r²SCAN+D3 run on BeCH4I2 in Ama2 finished: heat of formation = -0.39 eV atom⁻¹
HSE06 run on thallium barium tantalum oxide TlBa2TaO6 in Fm-3m finished: heat of formation = -2.48 eV atom⁻¹
r²SCAN+rVV10 run on CuHg3Te2I3 in P1 finished: heat of formation = -0.24 eV atom⁻¹
r²SCAN+rVV10 run on NaMo2Te4F in P6_3/mmc finished: heat of formation = -0.88 eV atom⁻¹
r²SCAN run on Hf2CH2 in P-3m1 finished: heat of formation = -0.89 eV atom⁻¹
HSE06+D3 run on (HF)3(NF3) in P1 finished: heat of formation = -1.20 eV atom⁻¹
r²SCAN run on strontium yttrium platinum arsenide SrYPt2As2 in P6_3/mmc finished: heat of formation = -1.28 eV atom⁻¹
r²SCAN run on RbMgSF in P3m1 finished: heat of formation = -2.34 eV atom⁻¹
r²SCAN+rVV10 run on Ta2CTe2 in P-3m1 finished: heat of formation = -0.56 eV atom⁻¹
r²SCAN run on NaNbTeS in R3m finished: heat of formation = -1.05 eV atom⁻¹
r²SCAN run on potassium strontium nickel phosphide KSrNi2P2 in P-3m1 finished: heat of formation = -0.66 eV atom⁻¹
r²SCAN run on Mo-Zn compound MoZn2 in Cmcm finished: heat of formation = 0.13 eV atom⁻¹
r²SCAN+rVV10 run on thallium barium bromide TlBaBr3 in R-3 finished: heat of formation = -1.81 eV atom⁻¹
vdW-DF-cx run on cesium silver chloride Cs4Ag3Cl3 in R-3m finished: heat of formation = -1.25 eV atom⁻¹
r²SCAN run on Ba2ZnWO6 in Fm-3m finished: heat of formation = -2.71 eV atom⁻¹
vdW-DF3-opt2 run on PdSeS in P212121 finished: heat of formation = -0.28 eV atom⁻¹
r²SCAN run on holmium phosphide HoP in Fm-3m finished: heat of formation = -1.87 eV atom⁻¹
r²SCAN run on Hf2CTe in P6_3/mmc finished: heat of formation = -0.94 eV atom⁻¹
r²SCAN+rVV10 run on Nd3PaN4 in Pm-3m finished: heat of formation = -1.68 eV atom⁻¹
r²SCAN+D4 run on 2H-MoSe2 finished: heat of formation = -0.75 eV atom⁻¹; vs experiment: formation enthalpy -234.2 kJ/mol, or -0.8091 eV/atom (powder, 298.15 K, fluorine-combustion calorimetry)
r²SCAN+rVV10 run on BaIn2Te4 in P1 finished: heat of formation = -0.88 eV atom⁻¹
r²SCAN+rVV10 run on sodium cadmium antimonide NaCdSb3 in Cmc2_1 finished: heat of formation = -0.15 eV atom⁻¹
r²SCAN run on MoB3 in R-3m finished: heat of formation = -0.30 eV atom⁻¹
HSE06 run on CdGa2O4 spinel finished: heat of formation = -1.72 eV atom⁻¹; vs experiment: formation enthalpy -2.008 eV/atom (298 K)
r²SCAN run on Na2Ag in I4/mcm finished: heat of formation = -0.01 eV atom⁻¹
r²SCAN+rVV10 run on Pb3InS3Br in R3m finished: heat of formation = -0.66 eV atom⁻¹
r²SCAN run on barium lanthanum magnesium oxide BaLa2MgO5 in I4/mcm finished: heat of formation = -3.30 eV atom⁻¹
HSE06+D3 run on AgHg4Te4I in Cm finished: heat of formation = -0.17 eV atom⁻¹
r²SCAN+rVV10 run on lithium aluminum chloride LiAlCl4 in Pmn2_1 finished: heat of formation = -1.95 eV atom⁻¹
r²SCAN run on holmium cobalt silicide HoCoSi2 in Cmcm finished: heat of formation = -0.75 eV atom⁻¹
r²SCAN run on yttrium platinum arsenide Y2PtAs2 in P6_3mc finished: heat of formation = -1.52 eV atom⁻¹
r²SCAN run on strontium zinc fluoride SrZnF4 in Cmc2_1 finished: heat of formation = -3.40 eV atom⁻¹